In experiments on NiCN2 (P63/mmc), the volume is 9.98 Å³/atom (293 K, diffraction). With BEEF-vdW, we obtain for NiCN2 (space group P-6m2) an atomic volume of 10.2 Å³/atom.
With PBEsol, we obtain for Rb3Al2GaBi3H3 (space group R3) an atomic volume of 27.3 Å³/atom.
Calculations on CrMoPd₈ (space group P4/m, tetragonal) with r²SCAN (remark: not the ground state) yield an atomic volume of 14.8 Å³/atom.
Calculations on VAl (space group Cmmm) with r²SCAN yield an atomic volume of 14.0 Å³/atom.
With BEEF-vdW, we obtain for CaIn₂Mg₄Sn₂Sr (space group Amm2, orthorhombic) an atomic volume of 28.3 Å³/atom.
Calculations on RbY2AgS4 (space group P-6m2) with PBEsol yield an atomic volume of 23.5 Å³/atom.
In experiments on unstrained MgTe (P63mc), the volume is 33.00 Å³/atom (diffraction). With r²SCAN+D4, we obtain for MgTe (space group R-3m, rhombohedral) (uniaxial strain ∥ [11-20]: -3%) an atomic volume of 33.0 Å³/atom.
With r²SCAN, we obtain for ordered Sn₀.₅Ge₀.₅ (space group P6₃mc, hexagonal) an atomic volume of 28.7 Å³/atom.